crystal	symmetry	system	theory	remark	result	experiment
orthorhombic Sc4As3Se	Cmmm	-	r2SCAN	-	magnetic moment 0.00 μB per atom	-
orthorhombic LiCd2AlTe4	Pmn21	-	a fit to the RPA's screening (on r2SCAN's bands)	-	inverse range of the screening 1.12 Å⁻¹	-
rhombohedral ZnGaAl2	R3m	-	r2SCAN+rVV10	-	plasma frequency along a 10.92 eV; plasma frequency along b 10.92 eV; plasma frequency along c 10.89 eV; highest plasma frequency of any direction 10.92 eV	-
orthorhombic ZnInAl2As3Se	Pmm2	temperature: 300	r2SCAN	-	lattice thermal conductivity in its best direction at 300 K by the Boltzmann equation in r2SCAN 15.22 W/(m K); mean lattice thermal conductivity with one isotope of each element at 300 K by the Boltzmann equation in r2SCAN 14.42 W/(m K); share of the heat-carrying phonons' scattering that is by four-phonon collisions at 300 K by the Boltzmann equation in r2SCAN 10.0 %; free path beyond which half of the heat is carried at 300 K by the Boltzmann equation in r2SCAN 229.9 nm; lattice thermal conductivity along a at 300 K by the Boltzmann equation in r2SCAN 15.22 W/(m K); lattice thermal conductivity along b at 300 K by the Boltzmann equation in r2SCAN 15.20 W/(m K)	-
rhombohedral Ti6Be2BC6	R-3m	-	PBEsol	-	volume 9.4 Å³ per atom	-
Sr4Bi2O	I4/mmm	-	r2SCAN	-	formation energy -1.71 eV per atom	-
Ca2YP2	P-3m1	-	r2SCAN	-	magnetic moment 0.00 μB per atom	-
tetragonal Mo3Si4	I4/mmm	(103)-oriented surface	r2SCAN	-	work function 4.90 eV	-
wurtsalt ZnZrN2	-	-	r2SCAN	-	density 6.24 g/cm³; energy above competing phases -57 meV/atom; cohesive energy 5.31 eV/atom	-
Th3Sb4	I-43d	temperature: 600, carriers: electrons, doping: 19	r2SCAN	-	ratio of the best axis's peak power factor with electrons at 600 K by AMSET to the worst axis's at that doping 1.0; peak figure of merit with electrons at 600 K for an assumed lattice 0.49; electrons' deformation potential 3.2 eV; electronic permittivity, as AMSET was given it 26.1; static permittivity, as AMSET was given it 36.4	-
CsCl-type zirconium cobalt	-	-	r2SCAN	-	formation energy -0.32 eV per atom	formation enthalpy -71.6 kJ/mol (298 K, direct synthesis calorimetry)
tetragonal TlGaTe2 (thallium gallium telluride)	I4/mcm	-	r2SCAN	-	magnetic moment 0.00 μB per atom	-
monoclinic LaAsO	P21/m	(10-1)-oriented surface	r2SCAN	-	surface energy 0.74 J/m²	-
monoclinic ordered Ga0.75Al1.25O3	Pm	-	HSE06	-	magnetic moment 0.00 μB per atom	-
tetragonal Au4WO5	I-4	temperature: 600, bands: hse06, carriers: holes, doping: 19	strained cells' stresses (r2SCAN+U)	-	longitudinal modulus, as AMSET was given it 26 GPa	-
trigonal Mg2VO3	P-3m1	-	r2SCAN+U	-	free path beyond which half of the heat is carried at 300 K by the Boltzmann equation in r2SCAN+U 27.3 nm; share of the heat-carrying phonons' scattering that is by four-phonon collisions at 300 K by the Boltzmann equation in r2SCAN+U 7.0 %	-
tetragonal InBP2	I-42d	temperature: 300, bands: hse06, carriers: holes, doping: 19	AMSET without the carriers' screening of phonons (r2SCAN's bands fitted to HSE06's, with spin-orbit coupling)	-	mobility of holes at 300 K by AMSET 193 cm²/(V s); mobility of holes at 300 K by AMSET along the second-best axis 185 cm²/(V s); share of polar phonons in the pure crystal's scattering of holes at 300 K 86 %; rate at which polar phonons scatter holes in the pure crystal at 300 K 15.6 per ps; mobility with 10¹⁹ holes per cm³ at 300 K by AMSET 86 cm²/(V s); conductivity with 10¹⁹ holes per cm³ at 300 K by AMSET 138 S/cm	-
orthorhombic InSbS	Pnma	-	r2SCAN+rVV10	-	bulk modulus 32 GPa	-
BeAl2GeN4	I-42m	-	r2SCAN	-	magnetic moment 0.00 μB per atom	-
monoclinic TlCuO	P21/c	-	r2SCAN+U	-	Debye mean of the sound speeds 1.00 km/s; highest sound speed in any direction 2.50 km/s; lowest sound speed in any direction 0.53 km/s; acoustic impedance of a polycrystal 17.2 MRayl; least lattice thermal conductivity at 300 K by Cahill's model 0.30 W/(m K)	-
ScGaAs2	Pmc21	-	r2SCAN	-	static dielectric constant 14.5	-
hexagonal Zr2BAs	P63/mmc	-	r2SCAN	-	bulk modulus 143 GPa	-
orthorhombic Sb2SeS2	Pnma	carriers: electrons	HSE06 with spin-orbit coupling where it matters, at 300 K	-	density-of-states mass of the electrons in HSE06 1.51 mₑ	-
triclinic Y2Be2(BO3)3(OH)·H2O	P1	-	HSE06 with spin-orbit coupling	-	excess of the least direct gap over the band gap by HSE06 with spin-orbit coupling 0.28 eV; narrowing of HSE06's band gap by spin-orbit coupling 0.00 eV	-
orthorhombic Y3InTe2	Immm	(010)-oriented surface	r2SCAN+rVV10	-	work function 3.57 eV	-
tetragonal KCu4Te2S	P4/mmm	(103)-oriented surface	PBEsol	perhaps lowered by a distortion	surface energy 0.22 J/m²	-
tetragonal ordered CsIn0.5Ga0.5Te2	I-42m	-	r2SCAN+rVV10	-	lattice thermal conductivity in its best direction at 300 K by the Boltzmann equation in r2SCAN 2.07 W/(m K)	-
V2RuSi	P4122	spin-orbit: if heavy	r2SCAN with the coupling to phonons	-	Sommerfeld coefficient γ in r2SCAN, with any correction for spin-orbit coupling 8.54 mJ/(mol K²)	-
tetragonal Co7Ni8Ga	P4/mmm	-	r2SCAN	-	volume 10.8 Å³ per atom	-
triclinic SrCa6Pd3O12	P1	-	Meep, on r2SCAN with the gap of HSE06	-	wire-grid extinction ratio at 193 nm 44.6 dB; wire-grid transmittance at 193 nm 27 %	-
ScWN3	R3c	(11-20) surface	r2SCAN	-	surface energy 1.65 J/m²	-
tetragonal BaNi2P2	I4/mmm	-	r2SCAN	-	shear modulus 41 GPa; Young's modulus 105 GPa	-